PBEsol gives cubic cadmium difluoride (pressure: 6 GPa) a calculated Eg^dir of 3.482 eV. In experiments on CdF2 (Fm-3m) at ambient pressure, the smallest direct gap is 8.4 eV.
HSE06 gives Ge1 Si3 in P-4m2, no. 115 (under +4.5% shear between [110] and [001]) a calculated Eg^dir of 1.188 eV.
LDA predicts that zinc-blende SiGe has a calculated Eg^dir of 1.569 eV.
GW (G0W0@PBE) predicts that cubic barium dichloride has a calculated Eg^dir of 8.042 eV.
GW (G0W0@PBE) gives zinc-blende boron monophosphide (uniaxial [111] strain of +1.5%) a calculated Eg^dir of 4.068 eV. As measured, BP (F-43m) has a smallest direct gap of 4.25 eV (film, photo- and electroreflectance).
GW (G0W0@PBE) gives zinc-blende indium monophosphide (uniaxial [001] strain of +1.5%) a calculated Eg^dir of 1.222 eV. Measurements on unstrained InP (sphalerite, F-43m) find a band gap of 1.35 eV (at Γ).
PBE0 predicts that wurtzite carborundum has a calculated Eg^dir of 5.861 eV. Experiment gives SiC (cubic, F-43m) a smallest direct gap of 6.0 eV (300 K).
GW (G0W0@PBE) gives antifluorite dilithium selenide (under uniaxial strain of +2% in the [111] direction, other dimensions fixed) a calculated Eg^dir of 4.964 eV.
HSE06@PBE predicts that c-boron nitride ((110)-plane biaxial strain: -2%) has a calculated Eg^dir of 10.40 eV. Measurements on BN (hexagonal layered, P63/mmc) find a smallest direct gap of 6.36 eV (film, 300 K, photocurrent excitation spectroscopy).
r2SCAN+D3(BJ) gives rutile germanium(IV) oxide in P4_2/mnm, no. 136 (pressure: 1.5 GPa) a calculated Eg^dir of 2.498 eV. In the lab, GeO2 (rutile, P42/mnm) at ambient pressure shows a band gap of 4.68 eV (10 K, optical absorption).
HSE06 gives half-Heusler HfNiSi a calculated Eg^dir of 1.604 eV.
B3LYP gives Li3As (trilithium arsenide) in P6_3/mmc, no. 194 (under uniaxial strain of +3% in the [0001] direction, other dimensions fixed) a calculated Eg^dir of 2.888 eV.
HSE06 gives CsInSe2 (cesium indium selenide) in I4/mcm, no. 140 (keeping the TlInSe2 lattice) a calculated Eg^dir of 2.642 eV.
r²SCAN predicts that ZnSiO3 in R-3c has a calculated Eg^dir of 3.386 eV.
HSE06 gives SrBr2 in Fm-3m (on the lattice of SrCl2) a calculated Eg^dir of 5.335 eV.
GW (G0W0@PBE) predicts that cuprite red copper oxide has a calculated Eg^dir of 1.250 eV. Measurements on Cu2O (Pn-3m) find a band gap of 2.2 eV (cuprite).